Computed values

ZnNbVO6 in Cm (+2% uniaxial strain along [100]) was studied in DFT (r2SCAN) (remark: doubtful), where its electron effective mass equals 2.36 electron masses.

BaSi2 in P4332 (+1.2% biaxial strain in the (001) plane) was studied in GW (G₀W₀@r²SCAN) (remark: doubtful), where its calculated smallest direct gap equals 0.347 eV. As measured, BaSi2 (Pnma) has a smallest direct gap of 1.39 eV (film, 500 nm, 295 K, direct absorption edge from photocurrent spectrum).

IrCu11 in C2/m was studied in r²SCAN+rVV10, where its density of states within about 0.4 eV of the Fermi level equals 0.367 states/eV per atom.

orthorhombic RuCo₄Ni in Amm2 was studied in vdW-DF, where its density of states within about 0.2 eV of the Fermi level equals 1.162 states/eV per atom, its spin polarisation near the Fermi level equals -16.42 % and its largest spin moment on one atom equals 1.643 μB.

triclinic InNbO₄ in P1̄ was studied in HISS (remark: doubtful: it includes the strain energy of another functional's geometry), where its energy relative to the P2/c order equals 78.74 meV/atom.

rhombohedral Sc₄Ag₂CuAl in R3̄m was studied in DFT (r2SCAN), where its density equals 5.268 g/cm³, its mean distance to the nearest neighbour equals 2.850 Å, its lattice constant a equals 4.774 Å, its lattice constant c equals 23.29 Å and its mean distance from the Cu site to its 8 nearest neighbours equals 2.865 Å.

monoclinic RbRuS₂ in C2/c (pressurized to 3 GPa) was studied in DFT (r2SCAN), where its volume equals 23.7 Å³ per atom.

Within DFT-PBEsol, ScRh5Sb in P4/mmm is found to have a volume of 16.0 Å³ per atom.

tetragonal Ta₂Mn₃Al in P4/mmm (biaxial ε∥ = -1.2%, (110) plane) was studied in MACE-MPA-0 (machine-learned potential), where its volume equals 13.7 Å³ per atom.

Within DFT (LDA), cubic Pb₃SnO in Pm3̄m is found to have a density of states within about 0.2 eV of the Fermi level of 0.219 states/eV per atom.

Within HSE06+D3, HfTiSnS6 in R-3 (+2.25% uniaxial strain along [11-20], other dimensions held) is found to have a mean distance to the nearest neighbour of 2.488 Å, a shortest distance from S to its first shell of neighbours of 2.419 Å and a longest distance from S to its first shell of neighbours of 2.591 Å.

Cr2Se2ClI in Pmm2 (+1% biaxial strain in the (001) plane) was studied in hybrid DFT (HSE06), where its largest spin moment on one atom equals 3.150 μB.

Within AM05, SrPdIn in P-62m (remark: doubtful) is found to have a density of states within about 0.2 eV of the Fermi level of 0.534 states/eV per atom.

Within hybrid DFT (HSE06), TiCr2S6 in C2/m (-1.5% uniaxial strain along [010]) is found to have a calculated band gap of 0.00 eV.

Ge4SPoTe2 in Fmm2 (+2.4% biaxial strain in the (001) plane, other dimensions held) was studied in MN15, where its calculated band gap equals 1.94 eV.

Within SevenNet-0 (machine-learned potential), cubic LaCu₅ in F4̄3m is found to have a shear modulus (Hill average) of 9.33 GPa, a Young's modulus (Hill average) of 27.10 GPa, an elastic constant C11 of 109.2 GPa, an elastic constant C12 of 88.72 GPa, an elastic constant C44 of 8.76 GPa and a Poisson's ratio (Hill average) of 0.453.